Computed values

Formula; Space group; System; Theory; Remark; Calculated E_gap [eV]; experimental value
(001) Au2Pd3Sn2 surface; #12; thickness t = 13.0 Å; HSE06; -; 0.0; -
ReMo2WB8; Pm; -; TM; -; 0.0; -
(010) In2Ga3As2Sb3 surface; #44; thickness t = 8.6 Å; vdW-DF-cx; -; 0.5; -
Cs2GeF2Cl4; I4/mmm; (100) surface, 7.0 Å film; HSEsol+SOC; -; 4.9; -
CsYbI3; Pnma; (001) surface, 8.3 Å film; PBEsol; -; 1.0; -
InSnSb; #156; -; r²SCAN+SOC; -; 0.0; -
IrRh3; #221; -; r²SCAN+SOC; -; 0.0; -
(11-20) PtNi2Cu3 surface; #156; thickness t = 6.5 Å; PBEsol; -; 0.0; -
K2Sr2STe2; #71; -; HSE06; -; 2.6; -
Tl3CdSb; P21/m; -; HISS; -; 0.0; -
MnSnSe4; C2/m; -; LDA; -; 0.0; -
(110) Mn2Ta2O7 surface; #12; thickness t = 10.5 Å; PBEsol; not the ground state; 1.5; -
(101) PdAg4Zn5 surface; #123; thickness t = 12.1 Å; mBEEF; -; 0.0; -
MgZn2Se2Te; Imm2; -; HISS; -; 2.5; -
La3RuIn; -; (10-10)-cut slab, ~13 Å thick, indexed on the ordered crystal's axes, outermost La replaced by Sc; r2SCAN; -; 0.0; -
(100) ordered Mg0.5Zn0.5O surface; #51; thickness t = 19.1 Å; vdW-DF2; -; 2.4; Mg0.5Zn0.5O (alloy, P63mc): band gap 4.5 eV (film)
(100) Ag4Al5 surface; #139; thickness t = 17.1 Å; HSE06; -; 0.0; -
(001) Ru2Si surface; #12; thickness t = 5.4 Å; HSE06; -; 0.0; -
(101) Sc5Co4Pd surface; #123; thickness t = 9.1 Å; BEEF-vdW; -; 0.0; -
(101) NbAu4 surface; #139; thickness t = 8.6 Å; HSE06; -; 0.0; -
Ni4Au2Sn7; C2/m; -; HSE06; -; 0.0; -
K2SrZn2S4; C2/m; -; HSE06; -; 3.2; -
MnFe3Au8Zn4; #221; -; PBEsol+DMFT; -; 0.0; -
ZnAlPS; -; (11-20)-cut slab, ca. 13 Å thick, in the ordered crystal's own setting; optB86b-vdW; -; 1.8; -
Ca2ZrO4; Pbam; (010) surface, 14.7 Å film; HSE06; -; 4.7; -
Ba3Pd2Ga2; #71; -; HSE06; -; 0.0; -
(0001) Au2Sn3 surface; #194; thickness t = 19.7 Å; HSE06; -; 0.0; -
Ca5Zn4Ga; #123; -; r²SCAN+SOC; -; 0.0; -
(11-20) Ta2NbWC4 surface; #160; thickness t = 4.7 Å; HSE06; -; 0.0; -
UAu2Al2; #67; -; HSE03; not the ground state; 0.0; -
UNI; #129; -; HSE06+D3(BJ); doubtful; 1.1; -
AuCu4; I4/m; (110) surface, 16.5 Å film; HSE06; -; 0.0; -